Computed values

When CO₂ (R-3c) (at 1 GPa) is calculated with HISS, the calculated VBM–CBM gap is 9.6 eV.

We ran PET-OMat-S (machine-learned potential) on MgY₂Ag (Fm-3m) and found that its G_H is 22.28 GPa, its polycrystalline Young's modulus (Hill) is 58.23 GPa, its single-crystal elastic constant C11 is 68.29 GPa, its single-crystal elastic constant C12 is 41.28 GPa, its single-crystal elastic constant C44 is 31.15 GPa and its Poisson's ratio ν_H in the Hill approximation is 0.307.

We ran SevenNet-0 (machine-learned potential) on CsMgAgTe₂ (Cmme) and found that its volume per atom is 38 A^3/atom.

We ran LDA on 1T-HfS2 (P-3m1) and found that its volume per atom is 21 A^3/atom.

We ran r2SCAN+rVV10 on Sn3Ge2Si3 (Cm) and found that its ΔE_f is 0.1 eV per atom.

When KrH₂ (P4₂/mnm) is calculated with BEEF-vdW, the lowest Γ-point phonon frequency excluding acoustic modes (imaginary reported as negative) is -77.62 cm-1.

We ran PBE0 on ZnInGaTe₂Se₂ (C2) and found that its calculated VBM–CBM gap is 2.2 eV.

In experiments on MnPd (P4/mmm), the volume is 14.84 Å³/atom (diffraction). When L10 MnPd (P4/mmm) is calculated with PBEsol, the volume per atom is 14 A^3/atom.

We ran TASK on Al₇P₂As₃Sb₂ (R3m) and found that its hole effective mass (harmonic mean over directions) is 0.329 mₑ.

We ran HSE06 on ReO3-type WO₃ (sheared by +4.5% between the [001] and [110] axes) and found that its lowest Γ-point phonon frequency excluding acoustic modes (imaginary reported as negative) is -346.3 cm-1.

When AgGa₃As₂Se₂ (P-4m2) (under biaxial strain of -1.2% in the (110) plane) is calculated with PET-MAD-S 1.6+D3(BJ) (machine-learned potential), the volume per atom is 23 A^3/atom.

We ran HSE06 on Hf₂AlN MAX phase and found that its ΔE_f is -1.1 eV per atom.

We ran AM05+U+SOC on BaMn₂Bi₂O (P4/mmm) and found that its net spin moment is 0.0 Bohr magnetons per atom.

When LaYPtPd (Amm2) is calculated with HSEsol, the volume per atom is 23 A^3/atom.

When KGeAs (P3m1) is calculated with SCAN+rVV10, the electron band mass is 0.10 mₑ.

When NiPtCu₈ (P4/m) (under biaxial strain of +0.8% in the (001) plane) is calculated with HSE06, the calculated VBM–CBM gap is 0.0 eV.

When SrTe (P6₃/mmc) (at 3 GPa) is calculated with PET-MAD-S 1.6 (machine-learned potential), the lowest Γ-point phonon frequency excluding acoustic modes (imaginary reported as negative) is 91.34 cm-1.

When Mg₃Zn₃SnO₈ (C2/m) is calculated with HSE06, the calculated lowest direct band-gap energy E_dir is 3.609 eV.

We ran r2SCAN on Ag2ZnSnTe4 (I-4) (+1.5% biaxial strain in the (001) plane) and found that its volume per atom is 32 A^3/atom.

We ran PBEsol on GeSiC2 (P-4m2) (+1% biaxial strain in the (001) plane) and found that its volume per atom is 11 A^3/atom.

When Ti₄IrAu (P4/mmm) is calculated with MS0 (remark: doubtful: the average over energy may be far from the value at the Fermi level itself, and can even change the other way), the electronic density of states near the Fermi level (within about 0.2 eV) is 0.444 states/eV per atom.

When YbRu₂Si₂ (I4/mmm) is calculated with PBEsol, the volume per atom is 16 A^3/atom.

We ran PBEsol on Cs₃Li₂I₅ (Imm2) and found that its lowest Γ-point phonon frequency excluding acoustic modes (imaginary reported as negative) is 26.19 cm-1, its orientationally averaged electronic relative permittivity ε_r,∞ is 3.481 and its isotropically averaged refractive index n(λ → ∞) is 1.866.

Experimentally, unstrained InSb (zinc blende, F-43m) has a highest zone-centre phonon of 180 cm⁻¹ (Raman spectroscopy). We ran PET-OMat-S (machine-learned potential) on super-Cmcm InSb (ε_[100] = +1.2%, uniaxial) (remark: without LO-TO splitting) and found that its highest Γ-point phonon frequency is 144 cm-1.